DFT results

| Crystal | Symmetry | Case | Theory | Remark | Computed E_gap [eV] | expt. |
|---|---|---|---|---|---|---|
| Ni4 Pd1 Ti1 | F-43m | uniaxial strain ∥ [001]: +2.4%, transverse dimensions constant | WC | - | 0.00 | - |
| CsNa2PSe4 | I-42m | - | DD-PBE0 | - | 3.32 | - |
| Nb6V | R-3 | +1.5% biaxial strain in the (0001) plane, other dimensions held | PBEsol | - | 0.00 | - |
| As2 Nb2 P1 | Cm | constrained to the Mo2As2P lattice | HSE12 | - | 0.00 | - |
| Al6 Cu1 Ir2 Ni1 | Amm2 | - | HSE06 | - | 0.00 | - |
| Cu2 Hg1 O4 Si1 | Pmn2_1 | uniaxial strain ε = -0.75% along [010] | PBEsol+D3(BJ) | - | 0.00 | - |
| Ca5 Mg1 S1 Te5 | Cm | -1.5% isotropic strain within the (100) plane | HSE06 | - | 2.29 | - |
| Zr3TiAs4 | P3m1 | - | HSE12 | - | 0.00 | - |
| Al2 B2 N1 P3 | P3m1 | - | r2SCAN-L | doubtful: the gap is so narrow that the bands may be crossed or inverted | 0.03 | - |
| In2Ga3P5 | Imm2 | -1.6% biaxial strain in the (100) plane | r2SCAN+D4 | - | 1.49 | Ga0.6In0.4P (alloy, F-43m): band gap = 1.85 eV (approximate; 30-35 nm film made by In ion implantation of GaP(111) and annealing) |
| C3 P2 Ta5 | R-3m | uniaxial strain ε = +3% along [0001] | HSE06 | - | 0.00 | - |
| O7 Sc2 V2 | C2/m | ferromagnetically ordered | HSE06 | - | 1.29 | - |
| Co1 Ge2 | Cmce | uniaxial strain ε = -1% along [100] | PBEsol | - | 0.00 | unstrained Co1 Ge2 (phase not stated): band gap = 0 eV (metallic, no gap) |
| Al2BAs3 | Imm2 | - | DD-r2SCANH | - | 1.47 | - |
| B2 CoGa | Pm-3m | uniaxial strain ε = +3.6% along [001] | PBEsol+DMFT | - | 0.00 | - |
| Mg1 Se4 Te2 Zn5 | P31m | - | mTASK | - | 3.07 | - |
| Cd1 Pb1 S1 Se1 | R3m | constrained to the MgPbSSe lattice | HSE06 | - | 1.08 | - |
| cubic double perovskite Sr2AlNbO6 | - | - | M06-2X | - | 7.98 | - |
| Ag7 Cu1 | Fm-3m | under biaxial strain of +2% in the (100) plane, other dimensions fixed | PBEsol | - | 0.00 | - |
| C2H7N3O2 | P-1 | P = 2 GPa | HISS | - | 5.55 | - |
| La1 N2 O1 Ta1 | Fmmm | under biaxial strain of +1.5% in the (100) plane, other dimensions fixed | PBEsol | - | 0.69 | unstrained La1 N2 O1 Ta1 (monoclinic perovskite, C2/m): band gap = 1.95 eV (powder, UV-vis diffuse reflectance) |
| VNiSi | Pnma | -3% biaxial strain in the (010) plane | rMS-RPBEl | - | 0.00 | - |
| F2 Np1 O2 | R-3m | uniaxial strain ε = +1% along [11-20] | HISS | - | 5.41 | - |
| CrF6 | R-3 | at 6 GPa | LDA+U | - | 1.98 | - |
| Ba2 Ir1 O6 | Fm-3m | +3% isotropic strain within the (110) plane | PBEsol | - | 0.00 | - |
| Br5 Cs2 O1 Ta1 | I4mm | P = 6 GPa | r²SCAN | - | 1.86 | - |
| Ag1 Cu1 Ga4 Ni1 Pt1 | Pmm2 | constrained to the NiPtAgCuAl4 lattice | PBEsol | - | 0.00 | - |
| VMnAl2 | P4/mmm | +3% biaxial strain in the (001) plane, other dimensions held | HSE06 | - | 0.00 | - |
| HfNbAg | I4mm | on the lattice of HfZrAg | r²SCAN | - | 0.00 | - |
| Se1 Sn2 Te2 | Cmc2_1 | uniaxial strain ε = -2.25% along [100] | r²SCAN | - | 0.00 | - |
| Pt1 Rh5 | P-62m | constrained to the Pd5Pt lattice | HSE12s | - | 0.00 | - |
| Cu3AlTe4 | I-42m | +1% uniaxial strain along [001] | r²SCAN | - | 0.00 | - |